crystal & space group & case & functional & volume per atom [A^3/atom] & experimental value \\
\hline
Ti6CO2 & No. 162 & - & r²SCAN & 12.4 & - \\
Sc3Pt2Al & Immm & -1% biaxial strain in the (001) plane & r2SCAN+SOC & 18.7 & - \\
MgAg2Sn & P4/mmm & - & WC & 19.2 & - \\
Ga5N2As2Sb & No. 160 & - & BEEF-vdW & 20.2 & - \\
In3Ga2P4Sb & Cm & - & GGA-PBEsol & 24.8 & - \\
GaSb4P2As3 & No. 44 & - & LDA & 26.8 & - \\
Sc2MoN4 & Fddd & - & r2SCAN+SOC & 12.8 & - \\
LaPtAsO6 & P312 & - & HSE06 & 12.9 & - \\
HfIn2Tl & I-4m2 & - & GGA-PBEsol & 22.1 & - \\
NaIF2 & P63/mmc & - & LDA & 19.2 & - \\
ordered Zn0.4Hg0.6Te & No. 119 & - & GGA-PBEsol & 31.7 & - \\
Ru3Sc2Hf & No. 123 & - & MACE-MPA-0 (machine-learned potential) & 16.8 & - \\
ordered AlP0.75Sb0.25 & No. 121 & - & r²SCAN & 22.4 & - \\
Zn3Al & I4/mmm & - & PET-OMAD-S (machine-learned potential) & 14.6 & - \\
CsCl-type ZnSc & - & - & GGA-PBEsol & 18.0 & volume = 18.80 Å³/atom (diffraction) \\
AlSc2N3 & No. 139 & uniaxial strain ε = +1.5% along [001] & SCAN & 10.6 & - \\